DD-PBE0 gives InGa₂P₃ (space group No. 156) (biaxially strained by +1.6% in the (0001) plane, cell otherwise fixed) a calculated E_g (direct) of 1.300 eV.

DSH gives LuScIn₂N₄ (space group No. 10) a calculated E_g (direct) of 3.200 eV.

DD-RSH-CAM gives NaBaLaBr₆ (space group No. 143) a calculated E_g (direct) of 6.426 eV.

HSE06 gives MgBeZnSe₃ (space group No. 156) a calculated E_g (direct) of 3.220 eV.

PBEsol predicts that Cu2InScO4 (space group P2/m) has a calculated E_g (direct) of 1.433 eV.

LDA gives WN2 (space group Fd-3m) (+2.4% biaxial strain in the (001) plane) a calculated E_g (direct) of 0.603 eV.

vdW-DF-cx predicts that InAlCl₆ (space group No. 5) has a calculated E_g (direct) of 3.605 eV.

M05 gives InAlPAs (space group No. 25) a calculated E_g (direct) of 2.463 eV.

HSE06 gives Al₈NP₇ (space group No. 115) (pressurized to 1.5 GPa) a calculated E_g (direct) of 1.690 eV.

HSE06 predicts that platinum ditelluride (space group No. 227) has a calculated E_g (direct) of 0.953 eV. When PtTe2 (layered 1T, P-3m1) is measured, the band gap is 0.5 eV (monolayer, scanning tunneling spectroscopy).

HSE06 predicts that LiYSSe (space group No. 160) has a calculated E_g (direct) of 3.787 eV.

rVV10 gives Zr₂TiS₃H₃I₃ (space group No. 8) a calculated E_g (direct) of 1.318 eV.

r2SCAN gives BaPbHgO₂Br₂ (space group No. 8) a calculated E_g (direct) of 3.221 eV.

DD-RSH-CAM predicts that MgZn4SeTe4 (space group R3m) (at 1 GPa) has a calculated E_g (direct) of 2.149 eV.

TPSSh gives HgZnCdSe₃ (space group No. 9) (+2% axial strain in the [010] direction) a calculated E_g (direct) of 0.892 eV.

RS-DDH gives MgZn₃O₄ (space group No. 65) (-3.6% axial strain in the [100] direction) a calculated E_g (direct) of 3.577 eV. Experimentally, MgZn3O4 (alloy, P63mc) has a band gap of 3.83 eV (film, optical absorption).